## ilmenite nickel titanate
DFT (LDA) results
total magnetic moment per atom: 0.40 μB per atom
experiment: saturation moment per atom 0.446 μB (in a saturating field, 1.5 K, pulsed-field magnetisation)

## 3R-MoTe2 (R3m), sheet, 4 layers
DFT (LDA) results
calculated band gap: 0.78 eV
experiment: MoTe2 (1H hexagonal monolayer, P63/mmc): band gap 1.9 eV (monolayer, film, 9 K, scanning tunneling spectroscopy)